{"formula": "scheelite-type BaWO4", "sg": "#88", "xc": "r²SCAN0", "remark": "the highest polar mode's", "zone-center TO phonon frequency [cm-1]": 836}
{"formula": "Fe3Al2Si4", "sg": "Cmcm", "xc": "LAK", "remark": "in its own antiferromagnetic order", "total magnetic moment per atom [Bohr magnetons per atom]": 0.00}
{"formula": "La10OSe14", "sg": "#142", "xc": "PBE0", "volume [A^3/atom]": 26.8, "experiment": "volume = 26.70 Å³/atom (293 K, diffraction)"}
{"formula": "SrB6", "sg": "#221", "xc": "AM05", "volume [A^3/atom]": 10.4}
{"formula": "chalcopyrite-type ZnSiP2", "xc": "AM05", "bulk modulus B_0 [GPa]": 91, "experiment": "bulk modulus = 97.5 GPa (powder)"}
{"formula": "alpha-SrSiO3", "sg": "C2/c", "xc": "revPBE+D3", "volume [A^3/atom]": 15.0, "experiment": "volume = 14.92 Å³/atom (293 K, diffraction)"}
{"formula": "LaNiC2", "sg": "#38", "xc": "optB88-vdW", "cell parameter a [angstrom]": 3.983, "lattice parameter b [angstrom]": 4.564, "cell length c [angstrom]": 6.163, "experiment": "a = 3.96, b = 4.564, c = 6.203 Å (orthorhombic Amm2, powder XRD, on the paper's own axes)"}
{"formula": "KGaSnSe4", "sg": "I222", "xc": "BEEF-vdW", "cell parameter a [angstrom]": 6.574, "lattice parameter b [angstrom]": 8.530, "cell length c [angstrom]": 8.521}
{"formula": "chalcopyrite CuGaS2", "xc": "r²SCAN+rVV10", "remark": "the highest polar mode's", "zone-center TO phonon frequency [cm-1]": 367}
{"formula": "fluorite UO2", "xc": "HSEsol", "calculated VBM–CBM gap [eV]": 2.28, "experiment": "band gap = 2.1 eV (fluorite (cubic), single crystal, spectroscopic ellipsometry)"}
{"formula": "Fe2P-type Pd2Ge", "xc": "PBE0", "total magnetic moment per atom [Bohr magnetons per atom]": 0.00}
{"formula": "BiPS4", "sg": "Ibca", "xc": "PBEsol", "calculated minimum direct energy gap [eV]": 1.29}
{"formula": "RbInS2", "sg": "#15", "xc": "BEEF-vdW", "cell parameter a [angstrom]": 11.353, "lattice parameter b [angstrom]": 11.353, "cell length c [angstrom]": 15.981, "lattice parameter β [degrees]": 100.25, "experiment": "a = 11.065, b = 11.064, c = 15.58 Å (single crystal, 153 K, single-crystal X-ray diffraction, on the paper's own axes)"}
{"formula": "blythite (Mn5Si3O12)", "xc": "rev-vdW-DF2", "spin magnetic moment μ_S on the manganese atom [Bohr magnetons]": 4.25}
{"formula": "HgIn2Se4", "sg": "#82", "xc": "PBE0", "volume [A^3/atom]": 29.5, "experiment": "volume = 28.00 Å³/atom (diffraction)"}
{"formula": "orthorhombic YTiO3", "xc": "RPBE", "bulk modulus B_0 [GPa]": 168, "experiment": "bulk modulus = 163 GPa (GdFeO3-type perovskite, isothermal, from high-pressure compression)"}
{"formula": "RbY(TeO3)2", "sg": "Pnma", "case": "on the r2SCAN structure", "xc": "HISS", "calculated VBM–CBM gap [eV]": 4.75}
{"formula": "KVO3", "sg": "Pbcm", "xc": "r²SCAN+D3", "volume [A^3/atom]": 15.3, "experiment": "volume = 15.87 Å³/atom (diffraction)"}
{"formula": "CaCu5-type LaNi5", "sg": "P6/mmm", "xc": "HSE06", "bulk modulus B_0 [GPa]": 111, "experiment": "bulk modulus = 127 GPa (hexagonal)"}
{"formula": "Pd3Pb", "sg": "#221", "xc": "optB88-vdW", "volume [A^3/atom]": 17.4, "experiment": "volume = 16.16 Å³/atom (diffraction)"}
{"formula": "Tl2CdSnSe4", "sg": "I-42m", "xc": "AM05", "volume [A^3/atom]": 27.9}
{"formula": "beta-NaFeO2", "xc": "PBE+D3", "volume [A^3/atom]": 13.5, "experiment": "volume = 13.60 Å³/atom (diffraction)"}
{"formula": "RhSn2", "sg": "I4/mcm", "xc": "r²SCAN+D3", "enthalpy of formation [eV per atom]": -0.40}
{"formula": "D03 Fe3Ga", "sg": "Fm-3m", "xc": "r2SCAN", "spin magnetic moment μ_S on the iron atom [Bohr magnetons]": 2.70, "experiment": "ordered moment = 2.18 μB (for Fe, 298 K, site D)"}